Simulation summary

According to DFT (r2SCAN), trigonal Na₈Ta₉N₁₈ in P3̄1m has a K_0 of 132 GPa. According to DFT (r2SCAN), Zr4Nb4Si8Sb4Se3S in P4mm has a K_0 of 119 GPa. According to DFT (PBEsol), Nb5Ge3 in I4/mcm has a K_0 of 197 GPa. According to DFT (r2SCAN), orthorhombic GeO₂ in Pbcn has a K_0 of 250 GPa. Experiment gives GeO2 (P42/mnm) a bulk modulus of 259 GPa (single crystal, ultrasonics).